crystal, symmetry, case, measured, method, remark, result
Nb4CP3, P63/mmc, -, -, DFT-PBEsol, -, bulk modulus B 220 GPa
Ag3CdIn4, Amm2, -, -, "r²SCAN+rVV10, from the Fermi surface", -, average Drude plasma frequency 6.92 eV
SrPd2Sn, R-3m, -, -, DFT-PBEsol, -, formation energy -0.70 eV/atom
Zr2O, P-31m, -, -, DFT-r2SCAN, -, "lowest principal resistivity ρ_min at 300 K (phonon scattering only) 26.88 μΩ·cm; resistivity anisotropy ρ_max/ρ_min 2.59; electrical resistivity due to phonon scattering at 77 K, calculated with Ziman's formula and the r2SCAN functional 5.94 μΩ·cm; r2SCAN phonon-limited TCR at 300 K 0.381 % per K; electron transport lifetime τtr at 300 K (Drude model, r2SCAN) 16.7 fs; r2SCAN plasma frequency 2.54 eV"
ZrSnS, P4/nmm, gap: HSE06, -, an index that was given by hand, with an index that was given by hand, reticle-induced offset in best focus between two pitches 5.3 nm; film thickness required to reach an optical density of 3 at 193 nm 52 nm; photomask dense-line image contrast 97.1 %; film refractive index at 193 nm 2.20; 193 nm k value of the film 2.00
Ta3AsSe2, P-62m, -, -, DFT-PBEsol, -, formation energy -0.49 eV/atom
ordered Cd0.5Zn0.5P2, Cc, -, -, DFT-r2SCAN, -, magnetic moment per atom 0.00 μB per atom
Cs4Mg3Hg3Te8, I222, -, -, r²SCAN+rVV10, -, magnetic moment per atom 0.00 μB per atom
sodium metavanadate, Cc, -, NaVO3 (Pnma): volume 13.85 Å³/atom (diffraction), r²SCAN+rVV10, -, volume 10.7 Å³ per atom
Ca5Al2Sb6, Pbam, "gap: G0W0, wavelength: 365, period: 100, width: 30, height: 150", -, "r²SCAN with the gap of G0W0@r²SCAN, with independent particles", -, film refractive index at 365 nm 4.14; 365 nm k value of the film 1.99
Ca6La6ScGa6Al6Hf6SbO48, P1, -, -, DFT-r2SCAN, -, shear modulus 68 GPa; Young's modulus (Y) 176 GPa
YMnTe4, P4/nmm, -, -, r²SCAN+rVV10, -, magnetic moment per atom 0.00 μB per atom